orthorhombic TmCuS₂ (Pnma) by r²SCANh (remark: 4f moments left out) → magnetic moment per atom 0.0 μB per atom
hexagonal HgP₂ (P6₃mc) by optB86b-vdW → V/N 23 Å³ per atom
quartz-type gallium(III) phosphate by r2SCAN → calculated direct band gap 5.51 eV; vs measured: band gap = 7.1 eV
monoclinic NaH₂AsO₄ (P2₁/c) by r²SCAN+rVV10 → calculated band gap Eg 2.8 eV